formula	symmetry	system	experiment	functional	remark	result
IrCo3	P63/mmc	(0001) face, film thickness 8.2 Å	-	DFT-PBE	-	surface energy 2.16 J/m2
Sr2HfZrO6	P21/c	(001) surface, 8.8 Å film	-	HSE06@PBE	-	calculated smallest direct gap 5.103 eV
TiO2	Pnma	neutral vacant O site (3-fold site), periodic cell with 24 atoms	-	DFT-PBE	-	mean outward shift of the defect site's first shell of neighbours 0.007 Å; largest shift of a host atom 0.335 Å
Al2In5As5Sb2	R3m	substitutional Si impurity at the Al site (next to 1 As and 3 Sb), 25% Si-doped	-	DFT-PBEsol	doubtful	net spin moment of the cell 0.257 μB; largest spin moment on one atom 0.053 μB
W2Mo	-	(001) film, about 14 Å thick, with Ru for the outermost W	-	DFT-PBEsol	-	calculated band gap 0.00 eV
wurtzite AlAs	-	(11-20) face, film thickness 8.0 Å	-	DFT-PBE	doubtful: it includes the strain energy of another functional's geometry	surface energy 0.63 J/m2
WHfN2	P-6m2	(11-20) face, film thickness 4.4 Å	-	DFT-PBE	-	density of states within about 0.2 eV of the Fermi level 0.811 states/eV per atom
1T-NbSe2	-	sheet, N = 4 layers	NbSe2 (P63/mmc): work function 5.9 eV	DFT (LDA)	-	work function 5.10 eV
AlGaInN3	Cm	-	-	PET-OMat-S (machine-learned potential)	without LO-TO splitting	highest zone-center phonon 677 cm-1
SnSi6C7	R3m	substitutional Ga impurity at the Si site (site 4 of 6), 5.56% Ga-doped	-	DFT-PBEsol	-	lattice constant a 3.152 Å; lattice constant c 54.61 Å; mean distance from the doped site to its 4 nearest neighbours 2.027 Å; change in volume per atom 0.770 %
wurtzite AlP	-	-	AlP (F-43m): formation enthalpy -166.5 kJ/mol (single crystal, 298 K)	SevenNet-0 (machine-learned potential)	-	formation energy -0.65 eV/atom
ZnMg3O4	P4/mmm	-	-	DFT-PBE	-	volume 9.7 Å³/atom
W4Mo	R-3m	(0001) surface, 18.2 Å film	-	DFT-PBEsol	-	surface energy 3.84 J/m2
Ti8Si7Ge	P2/m	neutral Si vacancy (site 1 of 5), 32-atom cell, from the pure elements	-	DFT (LDA)	doubtful: it includes the strain energy of another functional's geometry	formation energy 2.38 eV
AuSbTe2	R3m	-	-	PET-OMAD-S (machine-learned potential)	-	elastic constant C44 27.74 GPa; Poisson's ratio (Hill average) 0.373; longitudinal speed of sound in a polycrystal 3.134 km/s; transverse speed of sound in a polycrystal 1.409 km/s; elastic Debye temperature 159.0 K
GaLuO3	R3c	-	-	DFT-PBE	-	shear modulus (Hill average) 63.58 GPa; Young's modulus (Hill average) 165.2 GPa; elastic constant C11 279.6 GPa; elastic constant C12 143.0 GPa; elastic constant C13 74.72 GPa; elastic constant C33 163.3 GPa
corundum-type In2O3	-	neutral H at an interstitial site, 40-atom cell, O-rich growth conditions	-	r2SCAN+D3(BJ)-ATM	-	formation energy 1.01 eV
Zr2HfN3	P-3m1	(10-10) face, film thickness 8.3 Å	-	DFT-PBEsol	-	density of states within about 0.2 eV of the Fermi level 0.502 states/eV per atom
Ag2As2S3Se3	Cm	-	-	PBE+rVV10L	-	density of states within about 0.4 eV of the Fermi level 0.276 states/eV per atom
BiSb3S4Br4	Pm	-	-	PBE+D3(BJ)	-	hole mass (harmonic mean over directions) 0.781 m_e; energy of mixing from SbSBr and BiSBr in the Pnma structure 1.079 meV/atom
4H-SnSe2	-	sheet, N = 2 layers	SnSe2 (P-3m1): electron affinity 5.18 eV (n-type)	r2SCAN+D3(BJ)	-	electron affinity 5.34 eV
FeCo2	Cmcm	(001) surface, 4.1 Å film	-	DFT-PBEsol	-	magnetic moment 2.00 μB/atom
CsBi2	Fd-3m	-	-	DFT-PBE	doubtful	density of states within about 0.4 eV of the Fermi level 0.599 states/eV per atom
SnSi2Ge3	I-4m2	(100) face, d_slab = 6.1 Å, hydrogen termination	-	DFT (LDA)	-	calculated band gap 1.09 eV